Calculated properties

Measurements on CaZrF6 (Fm-3m) find a bulk modulus of 37 GPa (300 K). At the AFQMC on the volume (with the RPA's size correction) level, ReO3-type CaZrF6 shows an AFQMC bulk modulus of 62 GPa, an AFQMC equilibrium volume of 19.31 Å^3/atom and a ΔV/V (AFQMC − DFT) of -0.6 %.
Measurements on MgTe (P63mc) find a volume of 33.00 Å³/atom (diffraction). At the AFQMC on the volume (with the RPA's size correction) level, zinc blende MgTe shows an AFQMC bulk modulus of 40 GPa, an AFQMC equilibrium volume of 33.37 Å^3/atom and a ΔV/V (AFQMC − DFT) of -0.1 %.
At the AFQMC on the volume (with the RPA's size correction) level, SrYMgZr2N5 (space group R3m) shows an AFQMC bulk modulus of 171 GPa, an AFQMC equilibrium volume of 13.31 Å^3/atom and a ΔV/V (AFQMC − DFT) of -0.4 %.
According to AFQMC on the volume (with the RPA's size correction), the barium strontium scandium oxide Ba2SrSc2O6 (space group I4/mmm) has an AFQMC bulk modulus of 108 GPa, an AFQMC equilibrium volume of 15.93 Å^3/atom and a ΔV/V (AFQMC − DFT) of -0.3 %.
According to AFQMC on the volume (with the RPA's size correction and r2SCAN's curve), the cesium silver scandium fluoride Cs2AgScF6 (space group Fm-3m) has an AFQMC bulk modulus of 51 GPa and an AFQMC equilibrium volume of 17.78 Å^3/atom.
According to AFQMC on the volume (with the RPA's size correction), RbRaAs (space group P63/mmc) has an AFQMC bulk modulus of 26 GPa, an AFQMC equilibrium volume of 36.46 Å^3/atom and a ΔV/V (AFQMC − DFT) of -2.1 %.
At the AFQMC on the volume (with the RPA's size correction) level, the lead bismuth magnesium oxide PbBi2MgO8 (space group P2) shows an AFQMC bulk modulus of 149 GPa, an AFQMC equilibrium volume of 12.54 Å^3/atom and a ΔV/V (AFQMC − DFT) of -2.5 %.
Measurements on CaTe (Fm-3m) find a bulk modulus of 42 GPa (NaCl type, mean cation polyhedral modulus, equals crystal's by symmetry) and a volume of 31.93 Å³/atom (diffraction). According to AFQMC on the volume (with the RPA's size correction and r2SCAN+rVV10's curve), rock-salt CaTe (space group Fm-3m) has an AFQMC bulk modulus of 40 GPa and an AFQMC equilibrium volume of 32.37 Å^3/atom.
At the AFQMC on the volume (with the RPA's size correction) level, the strontium cadmium oxide SrCd2O3 (space group Cmcm) shows an AFQMC bulk modulus of 93 GPa, an AFQMC equilibrium volume of 16.76 Å^3/atom and a ΔV/V (AFQMC − DFT) of -0.4 %.
Experiment gives LiCa4B3N6 (Im-3m) a volume of 12.86 Å³/atom (diffraction). At the AFQMC on the volume (with the RPA's size correction) level, LiCa4B3N6 (space group Im-3m) shows an AFQMC bulk modulus of 89 GPa, an AFQMC equilibrium volume of 12.76 Å^3/atom and a ΔV/V (AFQMC − DFT) of 0.5 %.
Experimentally, B2O3 (Cmc21) has a bulk modulus of 169 GPa (powder, synchrotron X-ray diffraction in a diamond anvil cell). Experimentally, B2O3 (P3121) has a volume of 9.05 Å³/atom (diffraction). According to AFQMC on the volume (with the RPA's size correction), beta-B2O3 has an AFQMC bulk modulus of 173 GPa, an AFQMC equilibrium volume of 7.39 Å^3/atom and a ΔV/V (AFQMC − DFT) of -0.8 %.
At the AFQMC on the volume (with the RPA's size correction) level, the barium titanium oxide Ba3Ti2O7 (space group Fmm2) shows an AFQMC bulk modulus of 103 GPa, an AFQMC equilibrium volume of 14.34 Å^3/atom and a ΔV/V (AFQMC − DFT) of -0.4 %.